DFT results

Crystal, Space group, Case, Functional, Remark, Result, expt.
Ag2CdSiSe4, "I-42m, no. 121", "copper incorporated on the cadmium sublattice, 1 in 4", BEEF-vdW, "doubtful: the moment doesn't fit the electron count, so bands are partly filled on this k-mesh", cell spin magnetic moment 0.694 μB; maximum spin magnetic moment on a single atom 0.142 μB, -
Al3As2Sb, "Pmn21, no. 31", -, rVV10, -, calculated max. energy gap near EF 0.676 eV; calculated energy of the lowest unoccupied state relative to the highest occupied state 0.676 eV, -
YbHg3, "P63/mmc, no. 194", "(10-10)-oriented surface, 11.2 Å film", MACE-MPA-0 (machine-learned potential), -, surface energy per unit area 0.49 J/m², -
AcOH, "R-3m, no. 166", "neutral actinium vacancy, 24-atom cell, from the pure elements", PET-OMat-S (machine-learned potential), -, formation energy E_f 10.77 eV, -
MnIr3, "P-6m2, no. 187", "(11-20)-oriented surface, 5.4 Å film", PBEsol+DMFT, -, largest persistent d-electron local moment in the paramagnet 3.569 μB; highest instantaneous on-site magnetic moment of the d electrons 3.733 μB, -
Hg2SO4, "P2/c, no. 13", "neutral mercury vacancy, 28-atom cell, from the pure elements", rev-vdW-DF2, -, formation energy E_f 2.16 eV, -
Ta3NbMoS10, "R3m, no. 160", "neutral sulfur vacancy (site 4 of 10), 45-atom cell, from the pure elements", HSE06+D3(BJ), doubtful: it includes the strain energy of another functional's geometry, formation energy E_f 3.17 eV, -
In5Ga3As3Sb5, Cm, "neutral In vacancy (site 4 of 5), 32-atom cell, from the pure elements", PET-MAD-S 1.6 (machine-learned potential), -, formation energy E_f 2.52 eV, -
In3Al2As2Sb3, "Cm, no. 8", "zinc incorporated on the aluminum sublattice (site 2 of 2), 1 in 6", r2SCAN meta-GGA, -, calculated energy of the lowest unoccupied state relative to the highest occupied state 0.000 eV, -
MgPb3S2Se2, R3m, -, DFT (PBEsol), -, arithmetic mean of the Voigt and Reuss shear moduli 29.75 GPa; E_Hill 76.50 GPa; stiffness matrix element C11 92.36 GPa; stiffness matrix element C12 38.56 GPa; stiffness matrix element C13 45.86 GPa, -
RhCoCu2Al6, "P3m1, no. 156", "(11-20)-oriented surface, 6.1 Å film", HSE06 hybrid DFT, -, work function 4.62 eV, -
In2F3, "C2/m, no. 12", "(110)-oriented surface, 8.2 Å film", DFT (PBEsol), -, surface energy per unit area 0.19 J/m², -
Cd7HgS6Te2, "P3m1, no. 156", "chlorine incorporated on the sulfur sublattice (site 1 of 6), 1 in 18", HSE06 hybrid DFT, doubtful: it includes the strain energy of another functional's geometry, substitutional energy 0.59 eV, -
Zr2TaVNb12, Imm2, -, MACE-MPA-0 (machine-learned potential), -, arithmetic mean of the Voigt and Reuss shear moduli 13.86 GPa; E_Hill 40.29 GPa; maximum zone-centre phonon frequency ω_max of the modelled cell 190.7 cm^-1; alloy formation enthalpy from the Amm2 parent compounds ZrTaNb6 and ZrVNb6 -0.995 meV atom⁻¹; ν_VRH 0.454; longitudinal sound speed in the polycrystalline material 4.361 km/s, -
Sr4Ta2PN5, "P1, no. 1", close pair, PET-OMAD-S (machine-learned potential), -, defect–defect interaction energy (negative if attractive) -0.628 eV, -
Rh2AgSn4, "R-3m, no. 166", "(10-11)-oriented surface, 7.3 Å film", HSE06 hybrid DFT, -, calculated VBM–CBM gap 0.00 eV, -
chalcostibite CuSbS2, Pnma, "Ru substituting for Cu, 1 in 8", r2SCAN meta-GGA, -, cell spin magnetic moment 1 μB; maximum spin magnetic moment on a single atom 0.619 μB, -
Ra3Mg2Sb4, "C2/m, no. 12", "bismuth incorporated on the antimony sublattice (3-fold site), 1 in 16", r2SCAN meta-GGA, -, substitutional energy 0.37 eV, -
NbIrIn, P-62m, "(10-10) surface, 13.3 Å film", r2SCAN meta-GGA, -, density of states N(E) averaged over approximately EF ± 0.2 eV 0.520 states/eV per atom, -
CaSn2Bi2, "Cmcm, no. 63", -, DFT (PBEsol), -, cell volume per atom 28.4 Å^3/atom, -
Ti7VC4, "R3m, no. 160", -, HSE12s, -, density of states N(E) averaged over approximately EF ± 0.4 eV 0.428 states/eV per atom, -
LaZrAs, "P4/nmm, no. 129", "neutral zirconium vacancy, 24-atom cell", DFT (PBEsol), -, density of states N(E) averaged over approximately EF ± 0.4 eV 0.998 states/eV per atom, -
TiMo3Se8, "P-6m2, no. 187", "neutral titanium self-interstitial, 36-atom cell, from the pure elements", HSE06+D3(BJ), doubtful: it includes the strain energy of another functional's geometry, formation energy E_f -0.43 eV, -
Ba2SO5, "C2, no. 5", -, DFT (PBEsol), -, harmonic average of the effective mass of holes over crystal directions 1.892 m₀; maximum zone-centre phonon frequency ω_max of the modelled cell 888.6 cm^-1, -
Cu5Al2, "R-3m, no. 166", -, DFT (PBEsol), -, bulk elastic modulus 138 GPa, -
Li3TaO4, "I-43m, no. 217", "zinc incorporated on the lithium sublattice, 1 in 12", B3PW91, -, calculated max. energy gap near EF 3.683 eV; calculated energy of the lowest unoccupied state relative to the highest occupied state 1.589 eV; cell spin magnetic moment 1 μB; maximum spin magnetic moment on a single atom 0.431 μB, "undoped Li3TaO4 (alloy, Fm-3m): band gap 4.65 eV"
Pt3SeTe5, P31m, "neutral Te vacancy (site 2 of 2), 27-atom cell, from the pure elements", WC, doubtful: it includes the strain energy of another functional's geometry, formation energy E_f 2.42 eV, -
LaAuGaAl2, -, "film with its surfaces parallel to the (100) planes, about 9 Å thick ({100} on the underlying tetragonal axes), with Sn for the outermost Al", BEEF-vdW, -, density of states N(E) averaged over approximately EF ± 0.2 eV 0.417 states/eV per atom, -
Pd2AuCu3, "P4/mmm, no. 123", -, PET-OMAD-S (machine-learned potential), -, stiffness matrix element C11 161.2 GPa; stiffness matrix element C12 172.9 GPa; stiffness matrix element C13 155.5 GPa; stiffness matrix element C33 198.4 GPa; stiffness matrix element C44 94.44 GPa, -
In2PAs, Pmn21, "Zn substituting for In (next to 4 As), 1 in 16", PET-OMat-S (machine-learned potential), -, substitutional energy 0.33 eV, -
Y2ZnSn, "P21/m, no. 11", -, r2SCAN+rVV10, -, cell volume per atom 25.5 Å^3/atom, -
rock-salt YN, -, "scandium incorporated on the yttrium sublattice, 1 in 16", r2SCAN meta-GGA, -, "lattice constant a 4.875 Å; ⟨dNN⟩ (dopant site, 6-fold coordination) 2.382 Å; change in average atomic volume -1.312 %", -